Computed values

When a (11-20) slab of ordered Hg0.5Zn0.5Te (space group R3m) (6.6 Å thick film) is calculated with LDA, the electron affinity is 4.2 eV.
When a substitutional S impurity at the O site (next to 1 Hf, 1 Ti and 1 Zr) in Hf2ZrTiO8 (space group C222) (1 of 32 replaced) is calculated with RPBE (remark: doubtful: it includes the strain energy of another functional's geometry), the substitution energy is 4.0 eV.
We ran PBE+D3(BJ) on an atomically thin sheet of SnCuO2 (space group P4mm) (2-layer slab) (remark: doubtful) and found that its cleavage energy is 0.5 J/m².
When the (0001) surface of hcp Ru (space group P63/mmc) (8.5 Å film) is calculated with PBE, the density of states within about 0.2 eV of the Fermi level is 1.267 states/eV per atom.
When ordered Sn0.1875Si0.125Ge0.6875 (space group Pm) is calculated with SevenNet-l3i5 (machine-learned potential), the shear modulus (Hill average) is 23.00 GPa, the Young's modulus (Hill average) is 60.98 GPa, the highest zone-centre vibration of the computed cell is 333.9 cm⁻¹, the energy of mixing from Sn5Ge11 and Si5Ge11 in the Pm structure is 17.06 meV/atom, the Poisson's ratio (Hill average) is 0.326 and the Vickers hardness (empirical estimate) is 3.472 GPa.
We ran r²SCAN+D4 on a (0001) slab of β-Si3N4 (7.3 Å thick film) (remark: doubtful: it includes the strain energy of another functional's geometry) and found that its surface energy is 3.2 J/m². When Si3N4 (phase not stated) is measured, the mean surface energy is 1.8 J/m² (clean powder surface).
We ran PBEsol on a (110) slab of c-BP (6.4 Å thick film) and found that its ionization potential is 5.8 eV.
We ran PBEsol on orthorhombic CaTiO3 and found that its volume is 11 Å³ per atom. When it is measured, the volume is 11.18 Å³/atom (diffraction).
We ran LDA on a substitutional Cd impurity at the In site (site 1 of 2) in In2Al2AsSb3 (space group R3m) (1 of 8 replaced) and found that its substitution energy is 0.4 eV.
When α-Ga2O3 (space group R-3c) is calculated with RPBE+D3, the calculated smallest direct gap is 2.945 eV. In experiments on it, the smallest direct gap is 5.3 eV (α (corundum)).
When PdPb2 (space group I4/mcm) is calculated with PBE, the density of states within about 0.4 eV of the Fermi level is 0.492 states/eV per atom.
We ran r2SCAN on an atomically thin sheet of ZrCl (space group R-3m) (3-layer slab) (remark: doubtful) and found that its density of states within about 0.2 eV of the Fermi level is 0.211 states/eV per atom.